First-principles data

When orthorhombic AlCuIr in Pmmm, orthorhombic is calculated with GGA-PBEsol, the DOS within ~0.2 eV of EF is 0.715 states/eV per atom. We ran GGA-PBEsol on tetragonal Co2LaSi2Y in P4mm, tetragonal (at 6 GPa) and found that its DOS within ~0.2 eV of EF is 0.762 states/eV per atom. We ran r²SCAN on shandite-type Ni3Pb2Se2 and found that its DOS within ~0.2 eV of EF is 0.494 states/eV per atom. When Li2CdGe in Fm-3m is calculated with r²SCAN, the DOS within ~0.2 eV of EF is 0.323 states/eV per atom. We ran r2SCAN+rVV10 on SiGe in P63/mmc and found that its DOS within ~0.2 eV of EF is 0.337 states/eV per atom, its average vF is 11.81 10⁵ m/s and its energy relative to the Imm2 phase is 430.2 meV per atom. We ran GGA-PBE on tetragonal CuRu2 in I4/mcm, tetragonal (on the lattice of Co2Cu) and found that its DOS within ~0.2 eV of EF is 1.075 states/eV per atom. When CsCl-type CuZr (+1% uniaxial strain along [110], other dimensions held) is calculated with GGA-PBE, the DOS within ~0.2 eV of EF is 1.345 states/eV per atom and the average vF is 3.006 10⁵ m/s. We ran LAK on orthorhombic AlPbPt3Zn3 in Amm2, orthorhombic and found that its DOS within ~0.2 eV of EF is 0.258 states/eV per atom. When InBSb2 in P-4m2 (+2% biaxial strain in the (001) plane) is calculated with GGA-PBE (remark: doubtful), the DOS within ~0.2 eV of EF is 0.126 states/eV per atom. When monoclinic Cu7Ni in C2/m, monoclinic (+2.4% biaxial strain in the (001) plane) is calculated with r²SCAN, the DOS within ~0.2 eV of EF is 0.350 states/eV per atom. We ran r²SCAN on tetragonal CeIrKO4 in I4mm, tetragonal (remark: doubtful) and found that its DOS within ~0.2 eV of EF is 0.483 states/eV per atom and its spin polarisation of the electronic states near the Fermi level is 75.96 %. When C54 TiSi2 in Fddd (+1.2% biaxial strain in the (001) plane) is calculated with GGA-PBEsol, the DOS within ~0.2 eV of EF is 0.364 states/eV per atom, the E_strain is 3.984 meV per atom and the mean in-plane normal stress in the tension-positive convention is 4.023 GPa. We ran AM05 on monoclinic CGeSi2 in Cm, monoclinic and found that its DOS within ~0.2 eV of EF is 0.130 states/eV per atom. We ran GGA-PBE on LaRh2As2 in P4/nmm (-1.5% biaxial strain in the (001) plane) and found that its DOS within ~0.2 eV of EF is 0.642 states/eV per atom, its E_strain is 4.414 meV per atom and its mean in-plane normal stress in the tension-positive convention is -2.364 GPa. When monoclinic GeSi3TaW in Cm, monoclinic is calculated with rSCAN, the DOS within ~0.2 eV of EF is 0.223 states/eV per atom. We ran GGA-PBE on tetragonal CNTaTi in P4/mmm, tetragonal (on the lattice of TiHfCN) and found that its DOS within ~0.2 eV of EF is 0.381 states/eV per atom, its average vF is 7.358 10⁵ m/s, its direction-averaged ωp is 7.170 eV, its intraband plasma frequency ωp (E ∥ ab) is 7.258 eV, its intraband plasma energy for polarisation parallel to the c axis is 6.990 eV and its ρ0λ averaged over transport directions is 7.437 10⁻¹⁶ Ω m². We ran r²SCAN on orthorhombic Mo2NbTi in Imm2, orthorhombic (-1.6% uniaxial strain along [100]) and found that its DOS within ~0.2 eV of EF is 0.801 states/eV per atom, its average vF is 4.472 10⁵ m/s, its E_strain is 3.276 meV per atom and its stress along the uniaxial loading direction (positive for tension) is -3.962 GPa. When orthorhombic AuMn3Zn2 in Cmmm, orthorhombic (-1.6% uniaxial strain along [001]) is calculated with WC, the DOS within ~0.2 eV of EF is 0.840 states/eV per atom, the spin polarisation of the electronic states near the Fermi level is -61.60 % and the highest spin magnetic moment among all atomic sites is 3.286 μ_B. We ran GGA-PBE on TiS2 in P-3m1 and found that its DOS within ~0.2 eV of EF is 0.179 states/eV per atom and its average vF is 3.311 10⁵ m/s. We ran GGA-PBEsol on HfN in P63/mmc and found that its DOS within ~0.2 eV of EF is 0.354 states/eV per atom and its average vF is 5.775 10⁵ m/s. When hexagonal BInN2 in P-6m2, hexagonal is calculated with WC, the DOS within ~0.2 eV of EF is 0.118 states/eV per atom. When SnVS4 in P-6m2 is calculated with WC, the DOS within ~0.2 eV of EF is 0.503 states/eV per atom, the spin polarisation of the electronic states near the Fermi level is -48.56 % and the highest spin magnetic moment among all atomic sites is 0.542 μ_B. We ran GGA-PBEsol on rhombohedral NiO2Pt in R-3m, rhombohedral (remark: not the ground state) and found that its DOS within ~0.2 eV of EF is 0.505 states/eV per atom, its spin polarisation of the electronic states near the Fermi level is 59.13 % and its highest spin magnetic moment among all atomic sites is 0.813 μ_B. We ran DFT-LDA on D019 Fe3Sn in P63/mmc, hexagonal (+1% biaxial strain in the (0001) plane) and found that its DOS within ~0.2 eV of EF is 0.748 states/eV per atom, its spin polarisation of the electronic states near the Fermi level is -4.69 % and its highest spin magnetic moment among all atomic sites is 2.228 μ_B. Experimentally, unstrained Fe3Sn (P63/mmc) has an ordered moment of 2.27 μB (single crystal, for Fe, 2 K, SQUID saturation magnetisation per Fe).